## Cl4FePd (space group #82), parallel spin alignment
sX-LDA results
maximum local spin moment: 4.372 μB

## Se2Ti (space group #136)
r2SCAN meta-GGA results
near-Fermi-level density of states (DOS, window half-width ≈ 0.2 eV): 0.131 states/eV per atom

## Ag3Al (space group #221)
DFT-LDA results
atomic volume: 16 Å³/atom

## FeGeOS (space group #129)
DFT-LDA results
remark: doubtful: it includes the strain energy of another functional's geometry
formation energy per atom: -0.6 eV/atom

## MgO5Zn4 (space group #71)
DFT (PBEsol) results
bulk elastic modulus: 181 GPa

## RhSn2 (space group #140), (001) plane strained biaxially by +2%
LAK results
remark: doubtful
ΔE vs. the undeformed cell: 9.372 meV atom⁻¹

## TaNb6 (space group I4/mmm), +0.8% biaxial strain in the (001) plane
HSE06 hybrid DFT results
ΔE vs. the undeformed cell: 1.429 meV atom⁻¹
mean in-plane stress σ_∥ (positive = tensile): 1.610 GPa

## Nb2Mo5W5 (space group P2/c), +0.5% biaxial strain in the (001) plane
r2SCAN meta-GGA results
first-shell Mo bond distance (max.): 2.777 Å
ε_zz (z normal to the (001) plane): -0.344 %

## zircon-type O4SiZr, (110) plane strained biaxially by +2%
r2SCAN meta-GGA results
atomic volume: 11 Å³/atom
measured: unstrained O4SiZr (I41/amd): volume 10.97 Å³/atom (diffraction)

## Zr2SnS3Se3 (space group P3m1)
LAK results
remark: doubtful: it includes the strain energy of another functional's geometry
formation energy per atom: -1.2 eV/atom

## SSe7Sn3Ti (space group #6), (001)-plane biaxial strain: -2.4%, cell clamped out of plane
HSE06+D3(BJ) results
near-Fermi-level density of states (DOS, window half-width ≈ 0.4 eV): 0.169 states/eV per atom

## MnNa2O4Sc (space group #10)
optB88-vdW results
near-Fermi-level density of states (DOS, window half-width ≈ 0.2 eV): 0.103 states/eV per atom
degree of spin polarisation around E_F: 99.98 %
maximum local spin moment: 3.559 μB

## BaBiCdH (space group #129), keeping the BaCdBiF lattice
DFT (PBEsol) results
single-crystal elastic constant C44: 12.58 GPa
Poisson's ratio (Voigt–Reuss–Hill average): 0.285
polycrystalline longitudinal sound velocity: 2.620 km s⁻¹
transverse elastic wave velocity in the polycrystal: 1.437 km s⁻¹
elastic-constant Debye temperature T_D: 161.0 K

## Co4FeSi (space group #12)
DFT (PBEsol) results
avg. NN distance at the Si site (14 neighbors): 2.532 Å

## CoMn2Si (space group #216)
r2SCAN+rVV10 results
magnetic moment per atom: 2.1 μ_B/atom

## S6SeTeZn8 (space group #6)
Stillinger-Weber (force field) results
atomic volume: 21 Å³/atom

## Ga7AlTe2Se6 (space group P3m1), -2% uniaxial strain along [1-100]
r2SCAN+D3(BJ) results
atomic volume: 26 Å³/atom

## AlC2Fe6Sn (space group #225)
MACE-MPA-0 (machine-learned potential) results
lowest zone-center optical phonon frequency (negative if imaginary): 81.09 cm⁻¹

## Mo3PtS7Te (space group #6), -1.2% uniaxial strain parallel to [100]
r2SCAN+D3(BJ) results
atomic volume: 20 Å³/atom

## MnO4PRb (space group #4)
r2SCAN meta-GGA results
magnetic moment per atom: 0.0 μ_B/atom

## TiVO4 (space group Pmc21), +0.75% biaxial strain in the (001) plane
DFT (PBEsol) results
theoretical electronic band gap: 0.0 eV

## FeS6F2 (space group P-1), spins alternating (100) planes
DFT-LDA results
magnetic moment per atom: 0.0 μ_B/atom

## B3Fe2Ir (space group #155)
PET-OMat-S (machine-learned potential) results
bulk elastic modulus: 284 GPa

## Pb3S4Te2Zn3 (space group #156)
DFT (PBEsol) results
formation energy per atom: -0.4 eV/atom